First-principles data

Q: What does PET-OMat-S (machine-learned potential) give for Ti₂TaCo₃ (space group Imma, #74)?
A: The bulk modulus B is 180 GPa.

Task: estimate the r2SCAN+SOC result for the SrPdAuSn₂(100) surface (space group P4/nmm, #129) (9.3-Å-thick slab).
Answer: density of states within about 0.2 eV of the Fermi energy 0.524 states/eV per atom

Task: estimate the r2SCAN+SOC result for Hf3Ti2C5 (space group Immm).
Answer: density of states within about 0.4 eV of the Fermi energy 0.132 states/eV per atom

Task: estimate the r²SCAN result for a neutral silver vacancy (VAg) in RbAg₃Te₂ (space group P-3m1, #164) (36-atom simulation cell, with respect to the elemental phases).
Answer: defect formation energy 1.03 eV

Task: estimate the PBEsol+D3(BJ) result for the La₂STe₂(110) surface (space group Cmc2₁, #36) (8.7-Å-thick slab) (remark: doubtful: it includes the strain energy of another functional's geometry).
Answer: surface formation energy 0.97 J/m²

Q: What does SCAN+rVV10 give for the Ba₂IrPdIn₄(010) surface (space group Amm2, #38) (11.3-Å-thick slab) (remark: doubtful: it includes the strain energy of another functional's geometry)?
A: The surface formation energy is 1.02 J/m².

Task: estimate the r²SCAN result for the Hf₂TiN₂(001) surface (space group C2/m, #12) (11.3-Å-thick slab).
Answer: work function Φ 3.12 eV

Q: What does GGA-PBEsol give for RuCu5 (space group C2/m)?
A: The lowest q = 0 optical phonon frequency ν_opt (minus sign if imaginary) is 107.5 cm⁻¹.

Task: estimate the r2SCAN+SOC result for a neutral tungsten vacancy (VW) (site 3 of 4) in Ti₂W₄CN₅ (space group P3m1, #156) (48-atom simulation cell, with respect to the elemental phases) (remark: doubtful: it includes the strain energy of another functional's geometry).
Answer: defect formation energy -0.17 eV

Task: estimate the GGA-PBEsol result for PdAu₂In₃Sn (space group P-1, #2).
Answer: average distance from In to its 5 nearest neighbors 2.787 Å

Task: estimate the MS1 result for the (110) surface of CdZnSSe (space group Pmn21) (14.0 Å film).
Answer: theoretical bandgap 1.89 eV
As measured, Cd0.5Zn0.5S0.5Se0.5 (wurtzite, P63mc) has a band gap of 2.45 eV (film, 300 K, optical transmission).

Task: estimate the r²SCAN result for Mo12Ir2PtAl (space group Pmm2).
Answer: density of states within about 0.4 eV of the Fermi energy 0.852 states/eV per atom

Task: estimate the LDA result for the (001) surface of MnAu6Ag2 (space group C2/m) (16.4 Å film) (remark: doubtful: it includes the strain energy of another functional's geometry).
Answer: surface formation energy 1.68 J/m²

Task: estimate the PET-OMat-S (machine-learned potential) result for As substituting for Ge in Ni5Al2Ge (space group C2/m) (1 in 4).
Answer: substitution energy E_sub 0.46 eV

Task: estimate the HISS result for the In₂GeTe(110) surface (space group I-42d, #122) (4.5-Å-thick slab).
Answer: conduction band minimum below the vacuum level 3.54 eV

Task: estimate the HSE06 result for a cadmium-for-mercury substitution (CdHg) in Ag₂HgGeSe₂Te₂ (space group C2, #5) (substitution level 1/4).
Answer: theoretical width of the largest electronic gap close to EF 0.494 eV and theoretical HOMO-LUMO energy gap ΔEHL 0.494 eV